First-principles data

Ba2PbAs2O8 (P1) by PBEsol => mean distance from Ba to its 5 nearest neighbours 2.731 Å
GaAlO3 (R32), substitutional Ge impurity at the Ga site, 25% Ge doping by HSE03 => calculated widest gap near the Fermi level 3.287 eV, calculated gap between filled and empty levels 0.336 eV, net spin moment of the cell 0.987 μB, largest spin moment on one atom 0.361 μB; vs experimental value: GaAlO3 (alloy, R-3c): band gap 6.45 eV (film, XPS energy-loss onset)
B5N2P2As (Cm), neutral As vacancy, 40-atom cell by PBE => net spin moment of the cell 0.999 μB, largest spin moment on one atom 0.245 μB
γ-Y2Si2O7 (P21/c), (010) surface, 5.4 Å film by PBE (remark: doubtful: it includes the strain energy of another functional's geometry) => surface energy 1.0 J/m2
MgH4ZnO4 (P2/m) by PBE+D3(BJ) => mean spacing of the layers 4.571 Å
Li2MgHg (P4/mmm) by r2SCAN => volume 19 Å³/atom
Sr2ZrTiO6 (P4mm) by MACE-MPA-0+D3(BJ) (machine-learned potential) => volume 13 Å³/atom
NaLiAl2O4 (C2/m), (010) surface, 5.7 Å film by SevenNet-0 (machine-learned potential) => surface energy 1.3 J/m2
Hf2PtNiGe2 (R3m), substitutional Al impurity at the Ge site (4-fold site), 1 out of 8 by PBEsol => lattice constant a 4.199 Å, lattice constant c 20.78 Å, mean distance from the doped site to its 4 nearest neighbours 2.571 Å, change in volume per atom 0.370 %
(11-20) CsVBr3 surface (P6_3/mmc), 11.2 Å thick film by PBE (remark: not the ground state) => largest spin moment on one atom 2.702 μB
(111) fluorite-type nickel disilicide surface, 9.3 Å thick film by LDA => work function 4.7 eV; vs experimental value: NiSi2 (Fm-3m): work function 5.03 eV
SrNbRu2Si2 (P4mm), substitutional Bi impurity at the Si site (site 2 of 2), 25% Bi doping by PBE => density of states within about 0.4 eV of the Fermi level 0.593 states/eV per atom
In2Ga3AlP6 (P3m1), neutral Ga vacancy defect (site 3 of 3), 36 atoms per supercell, pure elements as reference by RPBE+D3 (remark: doubtful: it includes the strain energy of another functional's geometry) => formation energy 4.3 eV
Pb2SeTe (R-3m), neutral Te interstitial, 28-atom cell, from the pure elements by LDA (remark: doubtful) => formation energy 2.3 eV
CdMg3O4 (Amm2) by PBE => volume 14 Å³/atom
HfTi2N3 (P-3m1) by PBEsol => bulk modulus 286 GPa
PdTeSe (P2_13) by HSE06 => calculated band gap 0.0 eV
(110) TiVSi4 surface (F222), 4.0 Å thick film by LDA => density of states within about 0.2 eV of the Fermi level 0.633 states/eV per atom
TiAuCu2 (P4/mmm) by PET-OMat-S (machine-learned potential) => elastic constant C44 73.90 GPa, Poisson's ratio (Hill average) 0.380
ordered Ga0.8Al0.2Sb (Imm2) by PBE => formation energy -0.2 eV/atom
magnesium germanium diphosphide (Pna2_1), substitutional Ga impurity at the Ge site, 1 out of 8 by r2SCAN => substitution energy 0.3 eV
HfSiC2 (P6_3mc), substitutional Ga impurity at the Si site, at a (0001) biaxial strain of +0.8% (ordered structure's axes), site fraction 1/8 by PET-OMAD-S (machine-learned potential) => substitution energy 1.4 eV
(11-20) ordered Mg0.5Zn0.5Se surface (P3m1), 8.2 Å thick film by PBEsol => electron affinity 3.7 eV
(100) InGaTe5 surface (I-4), 11.9 Å thick film by r2SCAN (remark: doubtful: it includes the strain energy of another functional's geometry) => surface energy 0.2 J/m2